DFT results

FeTa₂Hf (P4/mmm, #123) by DFT-LDA => cell volume per atom 16 Å3/atom
SnTaPb₂O₆ (P4/mmm, #123) by MACE-MPA-0 (machine-learned potential) => stiffness matrix element C44 18.59 GPa, Poisson's ratio from the Hill-averaged bulk and shear moduli 0.335, polycrystalline longitudinal sound velocity 4.150 km/s, polycrystalline shear wave velocity 2.068 km/s, Debye characteristic temperature from elastic data 285.5 K
CuNaSe (P4/nmm, #129), uniaxial strain ∥ [110]: -1% by DFT (PBEsol) => frequency of the lowest Γ-point optical mode (negative values denote imaginary frequencies) 51.54 cm-1
SnIn₂CuAu₄ (Pmm2, #25), external pressure of 8 GPa by PET-OMat-S (machine-learned potential) => cell volume per atom 19 Å3/atom
ordered W₀.₅Mo₀.₅Se₂, 2D sheet, strained +2% along both in-plane axes by rSCAN => electron effective mass m* 0.38 m0
Ga₃P₂As (I4̄m2, #119) by GFN1-xTB (tight binding) => cell volume per atom 23 Å3/atom
In₂AuNi (P2/m, #10), +0.75% equibiaxial strain in (100) by DFT (PBE) => mean density of states in a window of roughly ±0.4 eV centred on EF 0.382 states/eV per atom, average in-plane stress (tensile positive) 0.832 GPa
BaSrHgP2 (P3m1) by DFT-LDA (remark: doubtful: it includes the strain energy of another functional's geometry) => formation energy -0.9 eV atom⁻¹
Al₃GaIn₂N₆ (P3m1, #156) by PET-OMAD-S+D3(BJ) (machine-learned potential) (remark: without LO-TO splitting) => maximum zone-center phonon frequency (no LO-TO splitting) 723 cm-1
zincite (ZnO), uniaxial strain ∥ [112̄0]: -1% by Tersoff (force field) (remark: without LO-TO splitting) => maximum zone-center phonon frequency (no LO-TO splitting) 676 cm-1; vs experiment: ZnO (P63mc): highest zone-centre phonon 552 cm⁻¹ (the silent B1 mode, at 10 K, by inelastic neutron scattering, on a single crystal)
InCu₂Ni₃Dy (R3̄m, #166) by DFT (PBE) => cell volume per atom 15 Å3/atom
PbHfBa₂O₆ (P4/mmm, #123) by SevenNet-l3i5 (machine-learned potential) => stiffness matrix element C44 69.26 GPa
Sn₃N₄ (P31c, #159) by LAK => electron effective mass m* 0.13 m0
Sn₂Cu₃Ag₃ (Pmm2, #25), -1% equibiaxial strain in (001) by DFT (PBEsol) => strain energy 1.226 meV atom⁻¹, average in-plane stress (tensile positive) -1.127 GPa
CaCO₃ (Pnma, #62), +0.8% equibiaxial strain in (001) by SCAN => electron effective mass m* 1.33 m0
ZrAl₂BaO₆ (P2₁/m, #11) by rev-vdW-DF2 => cell volume per atom 14 Å3/atom
ordered SnS₀.₅Se₁.₅ (P3̄m1, #164), external pressure of 1.5 GPa by DFT-LDA => computed energy gap 0.5 eV
CuBr, 2D sheet by PET-OMat-S (machine-learned potential) => frequency of the lowest Γ-point optical mode (negative values denote imaginary frequencies) 47.26 cm-1
LaCrGe3 (P63/mmc), -1% biaxial strain in the (0001) plane by DFT (PBEsol) => mean density of states in a window of roughly ±0.2 eV centred on EF 0.352 states/eV per atom, spin polarization ratio near the Fermi energy -60.21 %, highest spin moment of any atom 1.375 μB, strain energy 3.370 meV atom⁻¹, average in-plane stress (tensile positive) -2.780 GPa; vs experiment: unstrained LaCrGe3 (P63/mmc): ordered moment 1.22 μB (for Cr, by neutron diffraction)
AlGa₂InO₆ (Cm, #8) by r2SCAN meta-GGA => formation energy -2.3 eV atom⁻¹
rock-salt LiBr (Fm-3m), +5.4% shear strain between [001] and [110] by HSE06@PBE => computed energy gap 5.8 eV; vs experiment: unstrained LiBr (NaCl structure, Fm-3m): band gap 7.6 eV
NbZrSi2O8 (I-4m2), +3% biaxial strain in the (110) plane by DFT (PBEsol) => computed energy gap 0.0 eV
YbSi (Cmcm, #63), uniaxial strain ∥ [100]: +1.6% by MACE-MPA-0 (machine-learned potential) => strain energy 1.564 meV atom⁻¹, uniaxial normal stress (compression negative) 1.373 GPa
In₂O₂ClBr (Pmm2, #25) by SevenNet-0+D3(BJ) (machine-learned potential) => formation energy -1.5 eV atom⁻¹
Ge₂SiN₄ (Pm, #6), uniaxial strain ∥ [010]: +1% by HSE06@PBE => computed direct band gap 4.696 eV
Zr₂HfGeO₈ (Amm2, #38), external pressure of 1.5 GPa by PBE0@PBE => computed direct band gap 5.051 eV
fluorite CdF₂ by GW (G0W0 from PBE) => computed direct band gap 5.952 eV; vs experiment: smallest direct gap 8.4 eV
V₈Ni₃Co (Pm3̄m, #221) by r2SCAN meta-GGA => mean density of states in a window of roughly ±0.4 eV centred on EF 1.099 states/eV per atom, spin polarization ratio near the Fermi energy 25.23 %, highest spin moment of any atom 0.893 μB
TiZrPb₂O₆ (P4/mmm, #123), external pressure of 4.5 GPa by DFT (PBEsol) => volume strain εV -2.395 %
3C-SiC by GFN1-xTB (tight binding) => modulus of rigidity (Hill average) 137.3 GPa, polycrystalline Young's modulus (Hill) 336.7 GPa, energy relative to the P6̄m2 phase -416.0 meV atom⁻¹, Poisson's ratio from the Hill-averaged bulk and shear moduli 0.226, HV (empirical estimate) 20.74 GPa; vs experiment: shear modulus 192 GPa (zinc blende (3C, beta), quoted earlier experiment), Young's modulus 410 GPa (3C, polycrystal), Poisson's ratio 0.17 (3C, 298 K, isotropic aggregate average from single-crystal elastic constants), microindentation hardness 2500 kgf/mm² (β, cubic)
HfTe₅, 2D sheet by r2SCAN meta-GGA => unit-cell edge length a 4.034 Å, unit cell dimension b 13.78 Å, mean NN distance 2.885 Å, distance between the outermost atomic planes 5.363 Å, shortest center-to-vertex distance in the Hf coordination polyhedron 2.955 Å, first-shell Hf bond distance (max.) 2.980 Å
CeZn5 (P6/mmm) by RPBE+D3 (remark: doubtful) => mean density of states in a window of roughly ±0.2 eV centred on EF 1.135 states/eV per atom, spin polarization ratio near the Fermi energy 59.45 %